DFT results

MgMnSe2 (I-42d) by LDA → cell volume per atom 24 Å³ per atom
rhombohedral PdKF<sub>6</sub> (R-3) by r²SCAN → cell volume per atom 14 Å³ per atom
trigonal MoP<sub>3</sub>S<sub>2</sub> (P-3m1) by r2SCAN+rVV10 → cell volume per atom 20 Å³ per atom
monoclinic AlNiLa<sub>2</sub>O<sub>6</sub> (P2<sub>1</sub>/c) by r2SCAN+U → cell volume per atom 11 Å³ per atom
tetragonal CuPtRhFe (P4mm) by r²SCAN → cell volume per atom 13 Å³ per atom
orthorhombic In<sub>2</sub>RhLa (Cmcm) by PBE → cell volume per atom 24 Å³ per atom; vs experiment: volume 22.85 Å³/atom (diffraction)
monoclinic La<sub>2</sub>Ca<sub>3</sub>O<sub>6</sub> (C2/m) by r²SCAN → cell volume per atom 17 Å³ per atom
monoclinic Ba<sub>2</sub>SiTe<sub>4</sub> (P2<sub>1</sub>/m) by r2SCAN+rVV10 → cell volume per atom 37 Å³ per atom